NaGdTiO4 (space group P4/nmm) | GGA-PBE | average volume per atom: 12.9 Å3/atom
Gd3Mg5Ag (space group P-62m, No. 189) | GGA-PBE | average volume per atom: 26.3 Å3/atom
BaFeAlTe4 (space group Imm2, No. 44) | r²SCAN | average volume per atom: 33.8 Å3/atom
Ce2Mg8As7 (space group R-3m) | r²SCAN | average volume per atom: 22.8 Å3/atom
PrMg5Pt3 (space group Amm2, No. 38) | GGA-PBEsol | average volume per atom: 19.7 Å3/atom
KCd4Tl (space group Cmcm, No. 63), no spin | r²SCAN | average volume per atom: 28.8 Å3/atom
tungsten diselenide (WSe2) (space group R3m, No. 160) | r²SCAN+D4 | average volume per atom: 21.8 Å3/atom; vs observed: WSe2 (P63/mmc): volume = 20.26 Å³/atom (diffraction)
HgCd4O5 (space group Cm) | r²SCAN | average volume per atom: 13.8 Å3/atom
olivine-type Ca2SnS4 | r²SCAN | average volume per atom: 26.8 Å3/atom
BeWN2 (space group P6_3mc, No. 186) | r²SCAN | average volume per atom: 8.9 Å3/atom
MnFeTe2 (space group Pccm, No. 49) | r²SCAN+rVV10 | average volume per atom: 27.1 Å3/atom
iron aluminate (FeAl2O4) (space group I4_1/amd, No. 141) | r²SCAN+rVV10 | average volume per atom: 9.6 Å3/atom; vs observed: FeAl2O4 (Fd-3m): volume = 9.69 Å³/atom (diffraction)